DFT results

Q: What does HSE06 give for Sb₂TeSe₂ (C2/m, monoclinic)?
A: The theoretical electronic band gap is 0.68 eV.

Task: estimate the r2SCAN result for the (112) surface of TbPtIn₅ (P4/mmm, tetragonal).
Answer: work function Φ 4.16 eV

Q: What does spin-polarised G0W0 from r2SCAN (with r2SCAN+U's spin-orbit coupling added) give for NiV₂Te₂O₁₀ (P1̄, triclinic) (start: r²SCAN)?
A: The r2SCAN+G0W0 band gap with SOC is 2.99 eV, the CBM spin splitting (G0W0+SOC, r²SCAN starting point) is 0.00 eV and the position of the lowest empty d state relative to the CBM from r²SCAN-based G₀W₀ with spin-orbit coupling is 0.00 eV.

Task: estimate the r2SCAN result for Al₉Si₂O₁₆(BO₃) (Cm, monoclinic).
Answer: theoretical electronic band gap 5.67 eV

Q: What does r2SCAN+rVV10 give for beta-Sr₂GeN₂?
A: The volume is 18.6 A^3/atom.
Experimentally, Sr2GeN2 (P42/mbc) has a volume of 18.74 Å³/atom (diffraction).

Task: estimate the r2SCAN+U result for Li3Co2FeO6 (C2/m).
Answer: formation enthalpy -1.71 eV per atom

Task: estimate the HSE06 result for In₂Cr₃O₈ (C2, monoclinic) (remark: the magnetic order is undecided).
Answer: net spin moment 0.00 μB per atom

Task: estimate the HSE06 result for c-Na₃PSe₄.
Answer: theoretical E_g^dir 2.01 eV

Task: estimate the r2SCAN+rVV10 result for ordered Mg₀.₅Hg₀.₅Se (Pmn2₁, orthorhombic).
Answer: volume 27.4 A^3/atom

Q: What does PBEsol give for Sm2Co2Ga (Immm)?
A: The Hubbard-I promotion energy of an f electron into empty conduction states is 5.0 eV.

Q: What does r2SCAN+rVV10 give for ZrTaTe₄ (P3̄m1, trigonal)?
A: The crystal density is 7.51 g/cm3, the decomposition energy (negative if stable) is 43 meV/atom, the cohesive energy is 4.76 eV per atom and the total DOS at the Fermi energy is 0.57 per eV per atom.

Q: What does G0W0 from r2SCAN+U with spin-orbit coupling give for Mg3NiO4 (R-3m) (start: r²SCAN+U)?
A: The bandgap from single-shot GW on top of r²SCAN+U with SOC is 5.96 eV and the conduction-band-edge exchange splitting ΔE_ex (G₀W₀/r²SCAN+U, with SOC) is 0.17 eV.

Task: estimate the r2SCAN result for Ba2SrO3 (Immm).
Answer: volume 19.9 A^3/atom

Task: estimate the HSE06 result for scheelite-type BiAsO₄.
Answer: theoretical electronic band gap 4.38 eV

Q: What does r2SCAN give for the (0001) surface of Y₂FeRh₃ (P6₃/mmc, hexagonal)?
A: The work function Φ is 2.78 eV.

Task: estimate the HSE06 result for monoclinic Bi₂O₃.
Answer: theoretical electronic band gap 3.37 eV
As measured, Bi2O3 (P21/c) has a band gap of 2.8 eV (α, monoclinic).